compound	space group	case	functional	remark	result	expt.
Ca2LaTaO6	R-3	at 10 GPa	r2SCAN+SOC	-	theoretical minimum direct band gap 4.516 eV	-
BaCaZr2O6	Imm2	-	SevenNet-l3i5+D3(BJ) (machine-learned potential)	-	formation energy -3.29 eV atom⁻¹	-
TiV2Ru	F-43m	at 9 GPa	GW (G0W0@PBEsol)	-	density of states within about 0.2 eV of the Fermi energy 1.117 states/eV per atom; ⟨v_F⟩ 3.894 10⁵ m/s	-
KLi6PO6	R-3m	-	GGA-PBEsol	-	bulk modulus 106 GPa	-
Hf2TiS4Se2	Cm	-	SevenNet-0+D3(BJ) (machine-learned potential)	-	bulk modulus 44 GPa	-
RuRh4Al5	P4/mmm	-	PBEsol+SOC	-	theoretical band gap 0.00 eV	-
SrCuBi	I41md	-	GGA-PBEsol	-	c33 110.4 GPa; c44 22.00 GPa; Poisson's ratio from the Hill-averaged bulk and shear moduli 0.279; speed of sound (longitudinal, polycrystalline) 3.334 km s⁻¹; polycrystalline shear wave velocity 1.847 km s⁻¹; θ_D from the mean sound velocity 203.8 K	-
ScHf2N	Cmmm	-	r²SCAN	-	theoretical band gap 0.00 eV	-
PtCu2Al	I-4m2	-	HSE	-	mean atomic volume 13.2 Å3/atom	-
LiGaSSe	R3m	-	rVV10	-	formation energy -0.64 eV atom⁻¹	-
YAlO3	P3m1	-	PBEsol on HSE06 bands+SOC	-	mean mobility of electrons over crystal directions at room temperature 93.94 cm2/V·s; electron mobility in the ab plane at room temperature 110.2 cm2/V·s; c-axis electron mobility μ_n (300 K) 61.37 cm2/V·s; average in-plane electron mobility at room temperature (strain plane) 110.2 cm2/V·s; μ_e at room temperature (⊥ strained plane) 61.37 cm2/V·s	-
Cd4SnSe2Te3	R3m	-	HSE	-	density of states within about 0.2 eV of the Fermi energy 0.123 states/eV per atom	-
In2STe2	Cc	-	GGA-PBEsol	doubtful	mean clamped-ion dielectric constant 8.902; long-wavelength refractive index n_∞ averaged over polarisation directions 2.984	-
MgYZn4	Immm	-	GGA-PBEsol	-	formation energy -0.24 eV atom⁻¹	-
BiSbO3	Pna21	-	r2SCAN+D3(BJ)	-	m_e* 0.54 m_e	-
SnNbS3Se	P3m1	-	r2SCAN+rVV10	-	mean atomic volume 22.0 Å3/atom	-
ordered Ge0.625Si0.375	Pm	+1.2% (001) biaxial strain	Tersoff (force field)	-	mean atomic volume 22.0 Å3/atom	-
Sc2RuIn	P4/mmm	at a pressure of 1.5 GPa	PET-OMat-S (machine-learned potential)	without LO-TO splitting	top zone-centre optical mode 317 cm⁻¹	-
Al3BAs3Sb	P3m1	-	GGA-PBEsol	-	c44 30.98 GPa; Poisson's ratio from the Hill-averaged bulk and shear moduli 0.297; Vickers hardness predicted by an empirical model 4.979 GPa; speed of sound (longitudinal, polycrystalline) 5.244 km s⁻¹; polycrystalline shear wave velocity 2.818 km s⁻¹; θ_D from the mean sound velocity 334.8 K	-
Ag	-	[111] axis strained uniaxially by -0.8%	r²SCAN	-	unit cell dimension a 4.101 angstrom; density 10.39 g/cc; nearest-neighbor distance averaged over all atoms 2.889 angstrom; minimum first-shell coordination distance d_min of Ag 2.889 angstrom; longest Ag bond length in the first coordination shell 2.910 angstrom; avg. transverse strain ε_T 0.260 %	unstrained Ag (Fm-3m): a = 4.08 Å (photographic X-ray diffraction), density 10.492 g/cm³ (polycrystal, 293 K, vacuum-distilled)
BaPdAs	P-6m2	-	GGA-PBEsol	-	density of states within about 0.2 eV of the Fermi energy 0.660 states/eV per atom; ⟨v_F⟩ 4.278 10⁵ m/s	-
Rb2NaAgTiSe4	C222	at a pressure of 2 GPa	GGA-PBEsol	doubtful	mean clamped-ion dielectric constant 5.149; long-wavelength refractive index n_∞ averaged over polarisation directions 2.269	-
BaPdZn2	R-3m	+3.6% biaxial (0001) strain at constant perpendicular cell length	PET-OMAD-S (machine-learned potential)	-	wavenumber of the lowest-lying optical phonon at the Brillouin zone centre (negative if imaginary) 53.15 cm⁻¹	-
ordered Sr0.25Ca0.75Ge	Cm	[100] axis strained uniaxially by +2%	GGA-PBEsol	-	density of states within about 0.2 eV of the Fermi energy 0.436 states/eV per atom; ΔE vs. the undeformed cell 2.666 meV atom⁻¹; applied uniaxial stress (σ > 0 for tension) 1.599 GPa	-
YGe2NbO8	I-4m2	-	HSE	-	theoretical minimum direct band gap 4.751 eV	-
Ga5As4Sb	I-4m2	-	MACE-MPA-0 (machine-learned potential)	without LO-TO splitting	top zone-centre optical mode 246 cm⁻¹	-
Ti3Fe2Zn	P4/mmm	-	rMS-RPBEl	-	formation energy -0.34 eV atom⁻¹	-
TiW2CN2	P3m1	-	GGA-PBEsol	-	formation energy -0.71 eV atom⁻¹	-
Eu2Ag2Al	Immm	-	GGA-PBEsol	-	polycrystalline shear wave velocity 1.715 km s⁻¹; θ_D from the mean sound velocity 198.0 K	-
SnPSe	Immm	-	HSE	-	theoretical minimum direct band gap 1.137 eV; hole effective mass (harmonic mean over directions) 0.622 m_e	-
WMo3SSe7	P3m1	at a pressure of 6 GPa	rVV10	-	mean atomic volume 19.1 Å3/atom	-
ZnC4H4SeS3	P1	-	GGA-PBEsol	-	mean atomic volume 16.8 Å3/atom	-